DFT results

When a neutral vacancy on the Au sublattice in In₄Au [I4/mmm] (supercell of 25 atoms, under indium-rich conditions) is calculated with optB88-vdW (remark: doubtful: it includes the strain energy of another functional's geometry), the energy of formation is -0.2 eV. We ran HSE06@PBE on the (100) surface of α-PbO2-type SnO2 [Pbcn] (9.5 Å film) and found that its theoretical minimum direct energy gap is 2.869 eV. Experiment gives SnO2 (Pbcn) a band gap of 3.79 eV (film, (100) face, optical transmittance). When the (110) surface of Sn₄Pt [Ccce] (thickness t = 8.5 Å) is calculated with DFT (PBEsol), the electron work function is 4.2 eV. In experiments on Sn4Pt (orthorhombic Sn4Pt, Ccce), the work function is 4.7 eV (film, (010) face, photoemission secondary electron cut-off). We ran DFT (PBEsol) on a neutral interstitial O atom in AlGa₂P₃ [I4̄m2] (30-site supercell, all Δμ = 0 relative to the elemental phases) and found that its energy of formation is -1.9 eV.